DFT results

hexagonal Hf4NS in #187 / r²SCAN / largest atom-resolved magnetic moment: 0.11 Bohr magnetons / magnitude of the spin polarization at the Fermi level: 5 %
monoclinic FeSi2 in #12 / r²SCAN (remark: the magnetic order is undecided) / largest atom-resolved magnetic moment: 0.15 Bohr magnetons / saturation magnetization: 0.04 T / magnitude of the spin polarization at the Fermi level: 54 % / ferromagnetic stabilization energy relative to the lowest competing magnetic order: 0.0 meV per magnetic atom
Li3Sr3Al2P2 in R3m / r²SCAN / largest atom-resolved magnetic moment: 0.06 Bohr magnetons / saturation magnetization: 0.03 T / magnitude of the spin polarization at the Fermi level: 31 % / ferromagnetic stabilization energy relative to the lowest competing magnetic order: 5.6 meV per magnetic atom
hexagonal Ga3Ta5 in #193 / r²SCAN (remark: the magnetic order is undecided) / largest atom-resolved magnetic moment: 0.06 Bohr magnetons / saturation magnetization: 0.03 T / magnitude of the spin polarization at the Fermi level: 15 % / ferromagnetic stabilization energy relative to the lowest competing magnetic order: 0.0 meV per magnetic atom
rhombohedral AsNbSe2 in #166 / r²SCAN (remark: the magnetic order is undecided) / largest atom-resolved magnetic moment: 0.55 Bohr magnetons / saturation magnetization: 0.11 T / magnitude of the spin polarization at the Fermi level: 67 % / ferromagnetic stabilization energy relative to the lowest competing magnetic order: 1 meV per magnetic atom
GdYAl2O6 in Pmn21 / r²SCAN (remark: the magnetic order is undecided) / largest atom-resolved magnetic moment: 6.86 Bohr magnetons / saturation magnetization: 0.79 T / ferromagnetic stabilization energy relative to the lowest competing magnetic order: 0.0 meV per magnetic atom
monoclinic Mo7N12Ta in #8 / r²SCAN / largest atom-resolved magnetic moment: 0.66 Bohr magnetons / saturation magnetization: 0.00 T / magnitude of the spin polarization at the Fermi level: 0.0 % / ferromagnetic stabilization energy relative to the lowest competing magnetic order: -24 meV per magnetic atom
tetragonal AuBi2U in #129 / r²SCAN (remark: the magnetic order is undecided) / largest atom-resolved magnetic moment: 2.62 Bohr magnetons / saturation magnetization: 0.29 T / magnitude of the spin polarization at the Fermi level: 46 % / ferromagnetic stabilization energy relative to the lowest competing magnetic order: 0.0 meV per magnetic atom; vs experiment: saturation moment per atom 0.3125 μB (1.8 K, spontaneous magnetization along the easy axis)
cubic Co2InTa in #225 / r²SCAN / largest atom-resolved magnetic moment: 1.20 Bohr magnetons / saturation magnetization: 0.41 T / magnitude of the spin polarization at the Fermi level: 99 % / ferromagnetic stabilization energy relative to the lowest competing magnetic order: 105.9 meV per magnetic atom
tetragonal Ga2Zr3 in #127 / r²SCAN / largest atom-resolved magnetic moment: 0.57 Bohr magnetons / saturation magnetization: 0.00 T / magnitude of the spin polarization at the Fermi level: 0.0 % / ferromagnetic stabilization energy relative to the lowest competing magnetic order: -34 meV per magnetic atom
tetragonal MoRu2Zr in #139 / r2SCAN+rVV10 / largest atom-resolved magnetic moment: 0.37 Bohr magnetons / saturation magnetization: 0.00 T / magnitude of the spin polarization at the Fermi level: 0.0 % / ferromagnetic stabilization energy relative to the lowest competing magnetic order: -11 meV per magnetic atom
triclinic F6NbV in #2 / r²SCAN / largest atom-resolved magnetic moment: 2.11 Bohr magnetons / saturation magnetization: 0.40 T / ferromagnetic stabilization energy relative to the lowest competing magnetic order: 5 meV per magnetic atom
orthorhombic Co2LuNi2Sc in #44 / r²SCAN / largest atom-resolved magnetic moment: 1.43 Bohr magnetons / saturation magnetization: 0.31 T / magnitude of the spin polarization at the Fermi level: 46 % / ferromagnetic stabilization energy relative to the lowest competing magnetic order: 10 meV per magnetic atom
tetragonal Bi2CoU in #129 / r²SCAN (remark: the magnetic order is undecided) / largest atom-resolved magnetic moment: 2.52 Bohr magnetons / saturation magnetization: 0.00 T / magnitude of the spin polarization at the Fermi level: 0.0 % / ferromagnetic stabilization energy relative to the lowest competing magnetic order: -64 meV per magnetic atom
monoclinic CoCuGa in #10 / r²SCAN / largest atom-resolved magnetic moment: 1.06 Bohr magnetons / saturation magnetization: 0.00 T / magnitude of the spin polarization at the Fermi level: 0.0 %
SrMgNi4 in F-43m / r²SCAN / largest atom-resolved magnetic moment: 0.42 Bohr magnetons / saturation magnetization: 0.19 T / magnitude of the spin polarization at the Fermi level: 61 % / ferromagnetic stabilization energy relative to the lowest competing magnetic order: 15 meV per magnetic atom